formula, symmetry, system, functional, remark, result, lab value
NbIr3, R-3m, -, SevenNet-0 (machine-learned potential), -, bulk modulus 307 GPa, -
(112̄0)-oriented RuCoNi₂ surface, "R3̄m, rhombohedral", film thickness 7.6 Å, r2SCAN, -, net moment 1.01 μB/atom, -
NiAs-type ScTe, P63/mmc, "Cd substituting for Sc, 1 in 24", HSE06, -, density of states within about 0.4 eV of the Fermi level 0.483 states/eV per atom, -
beta-indium monoselenide, "P6₃/mmc, hexagonal", -, HSE06, -, calculated widest gap near the Fermi level 1.252 eV; calculated gap between filled and empty levels 1.252 eV, "band gap 1.34 eV (12 K, photoluminescence)"
TaVMoC2, R3m, "(11-20) surface, 4.5 Å film", r2SCAN+SOC, -, work function 3.79 eV, -
(001)-oriented NiSbTe surface, "P2₁3, cubic", film thickness 6.3 Å, SevenNet-0 (machine-learned potential), -, surface energy 0.31 J/m2, -
barium orthotitanate, "P2₁/c, monoclinic", -, SOGGA, doubtful: it includes the strain energy of another functional's geometry, energy of formation -3.05 eV/atom, formation enthalpy -2243 kJ/mol
NbAu2, P6/mmm, "Si substituting for Au, 1 in 18", PET-OMat-S (machine-learned potential), -, substitution energy -0.03 eV, -
6R-TaS2, R3m, -, LDA, -, density of states within about 0.4 eV of the Fermi level 0.529 states/eV per atom, -
1T-zirconium ditelluride, "P3̄m1, trigonal", "antimony at the zirconium position, sublattice concentration 1/9", PET-OMat-S (machine-learned potential), doubtful: it includes the strain energy of another functional's geometry, substitution energy 2.76 eV, -
Y₃Sc₂InN₆, "Cmmm, orthorhombic", -, r2SCAN+D3(BJ)-ATM, -, energy of formation -1.69 eV/atom, -
trirutile nickel antimonate, -, -, HSE06, -, volume 11.1 Å³/atom, -
Cd₂HgS₃, "P1, triclinic", "copper at the cadmium position (site 2 of 3), sublattice concentration 1/12", DD-RSH-CAM, -, net spin moment of the cell 1 μB; largest spin moment on one atom 0.852 μB, -
VNICl₃, -, sheet, optPBE-vdW, -, ionization energy 6.79 eV, -
MgTi4InN2, P-6m2, "(11-20) surface, 7.6 Å film", HISS, -, work function 3.40 eV, -
(110)-oriented MgYPt₂ surface, "Fm3̄m, cubic", film thickness 9.4 Å, LDA, -, work function 3.70 eV, -
HfAuAl, "P6̄m2, hexagonal", "neutral hafnium vacancy, relative to the pure elements, supercell of 36 atoms", PBEsol, -, defect formation energy 2.67 eV, -
ScMnGe, "P31m, trigonal", "neutral interstitial carbon, 27-atom host supercell", HSE06, -, density of states within about 0.4 eV of the Fermi level 0.348 states/eV per atom; spin polarisation near the Fermi level -47.78 %; net spin moment of the cell 34.51 μB; largest spin moment on one atom 4.104 μB, -
Ge₉Si₂C, "P3m1, trigonal", "neutral germanium vacancy (site 2 of 9), relative to the pure elements, supercell of 48 atoms", HSE06, doubtful: it includes the strain energy of another functional's geometry, defect formation energy 3.35 eV, -
calcium ruthenium trioxide, "Cmcm, orthorhombic", "indium at the ruthenium position, sublattice concentration 1/6", HSE06, -, density of states within about 0.4 eV of the Fermi level 0.258 states/eV per atom, -
ZrInSn, Cmcm, "(001) surface, 10.4 Å film", v2-sregTM, doubtful, density of states within about 0.2 eV of the Fermi level 0.472 states/eV per atom, -
(0001)-oriented La₂Pd₆B surface, "P3̄m1, trigonal", film thickness 5.3 Å, GAM, doubtful: it includes the strain energy of another functional's geometry, surface energy 0.68 J/m2, -
Y₅Ir₂Ga, "Fmmm, orthorhombic", "zinc at the gallium position, sublattice concentration 1/4", BEEF-vdW, doubtful: it includes the strain energy of another functional's geometry, substitution energy 0.50 eV, -
Ba₂FeBiO₆, "I4/mmm, tetragonal", -, vdW-DF2, not the ground state, density of states within about 0.4 eV of the Fermi level 0.308 states/eV per atom; spin polarisation near the Fermi level -80.96 %; largest spin moment on one atom 2.424 μB, -